Calculated properties

crystal & space group & system & functional & remark & result & measured \\
\hline
HNiO$_{2}$ & No. 31 & - & r2SCAN+rVV10 & - & average DOS within approximately ±0.2 eV of the Fermi level 0.259 states/eV per atom & - \\
TiSiGe & No. 38 & +0.75% biaxial strain in the (010) plane & CHGNet 0.3.0 (machine-learned potential) & - & cell volume per atom 15.2 Å^3/atom & - \\
C$_{5}$H$_{5}$NO$_{3}$S & No. 14 & - & HSE06+D3 & - & calculated energy band gap 4.34 eV & - \\
hexagonal GeSb4Te7 & P-3m1 & - & SCAN0 & - & calculated E$_{g}$ (direct) 1.105 eV & - \\
Al$_{4}$PAsSb$_{2}$ & No. 8 & -1.5% uniaxial strain along [001] & HSE06 & - & longest As bond length in the first coordination shell 2.486 Å; mean strain normal to the load axis 0.382 % & - \\
LaLuNi4Ga2 & P-6m2 & - & HSE06 & without LO-TO splitting & highest-frequency Γ mode without LO–TO splitting 237 cm-1 & - \\
AgGaTe$_{2}$ & No. 140 & - & PBEsol & - & cell volume per atom 24.8 Å^3/atom & AgGaTe2 (I-42d): volume 29.51 Å³/atom (diffraction) \\
SrCo$_{3}$V$_{4}$O$_{12}$ & No. 204 & on the lattice of CaCo3V4O12 & r²SCAN & - & maximum spin magnetic moment on a single atom 2.485 μ_B & - \\
SnCdO$_{2}$ & No. 11 & - & r²SCAN & - & lattice parameter a 5.109 Å; unit-cell edge length b 3.522 Å; cell length c 7.778 Å; density ρ 6.362 g/cm^3; average distance from each atom to its closest neighbor 2.121 Å; cell angle beta (conventional cell) 101.1 deg & - \\
cubic SrVO3 & Pm-3m & - & AM05+U & - & cell volume per atom 11.5 Å^3/atom & volume 11.33 Å³/atom (diffraction) \\
Ru2CoAgAl6 & Amm2 & - & HISS & - & cell volume per atom 13.5 Å^3/atom & - \\
ZnIrF$_{6}$ & No. 148 & - & r²SCAN & - & formation energy from the elements -2.00 eV/atom & - \\
YTaN$_{2}$O & No. 154 & - & HSEsol & - & calculated E$_{g}$ (direct) 2.889 eV & YTaN2O (alloy, Pnma): band gap 2.1 eV (diffuse reflectance) \\
MnTaSe$_{3}$ & No. 11 & - & rVV10 & - & lattice parameter a 7.017 Å; unit-cell edge length b 3.460 Å; cell length c 9.363 Å; density ρ 7.367 g/cm^3; average distance from each atom to its closest neighbor 2.540 Å; cell angle beta (conventional cell) 110.3 deg & - \\
orthorhombic YCrO$_{3}$ & - & -0.8% uniaxial strain along [100] & r²SCAN & not the ground state & total magnetic moment per atom 0.60 μ_B/atom & - \\
MgV$_{2}$O$_{6}$ & No. 162 & - & HSE06 & - & calculated energy band gap 2.86 eV & - \\
TiPt$_{2}$Se$_{5}$Te & No. 156 & - & r2SCAN+rVV10 & - & cell volume per atom 22.7 Å^3/atom & - \\
LuCuO$_{3}$ & No. 221 & on the lattice of LaCuO3 & r²SCAN & - & average distance from each atom to its closest neighbor 2.081 Å; mean distance between the lutetium site and the 12 closest atoms 2.717 Å & - \\
YAuTe$_{2}$ & No. 166 & - & PET-MAD-S 1.6 (machine-learned potential) & - & frequency of the lowest Γ-point optical mode (negative values denote imaginary frequencies) -27.42 cm-1 & - \\
AsS & No. 225 & - & rev-vdW-DF2 & - & calculated energy band gap 0.00 eV & AsS (α-realgar, P21/c): band gap 2.4 eV \\
CoMn & No. 156 & -2.4% biaxial strain in the (10-10) plane & PBEsol & - & total magnetic moment per atom 0.49 μ_B/atom & - \\
Cs$_{2}$PoI$_{6}$ & No. 225 & - & r²SCAN & - & calculated E$_{g}$ (direct) 2.132 eV & - \\
ZrFeGa5 & P4/mmm & - & PET-OMat-S (machine-learned potential) & - & cell volume per atom 16.4 Å^3/atom & - \\
VNi & No. 221 & - & LDA & doubtful: it includes the strain energy of another functional's geometry & formation energy from the elements 0.07 eV/atom & - \\
Pb$_{3}$SnHgS$_{5}$ & No. 160 & - & PBEsol & - & cell volume per atom 24.1 Å^3/atom & - \\
C$_{7}$H$_{4}$F$_{2}$Se & No. 11 & - & rVV10 & - & G$_{H}$ 3.51 GPa; VRH-averaged elastic modulus E 9.44 GPa; VRH Poisson's ratio 0.346 & - \\
C$_{4}$H$_{4}$I$_{2}$ZnN$_{2}$ & No. 15 & - & r2SCAN+D3(BJ) & - & conduction-band effective mass 1.53 m_e & - \\
NbCo$_{4}$Al$_{3}$ & No. 139 & -2% biaxial strain in the (001) plane & r²SCAN & - & average DOS within approximately ±0.2 eV of the Fermi level 0.734 states/eV per atom; E(ε) − E(0) 71.58 meV/atom; ⟨σ$_{∥}$⟩ (tension positive) 1.970 GPa & - \\
AsSeI & No. 12 & - & AK13 & doubtful & conduction-band effective mass 0.50 m_e & - \\
NbRuCoAl & No. 216 & - & MS-PBEl & - & calculated energy band gap 0.00 eV & - \\
Sc$_{2}$Fe$_{17}$ & No. 166 & on the lattice of Y2Fe17 & HSE06 & - & total magnetic moment per atom 2.33 μ_B/atom & - \\
Co$_{2}$PdPt$_{4}$ & No. 107 & - & MACE-MPA-0 (machine-learned potential) & - & bulk modulus B 235 GPa & - \\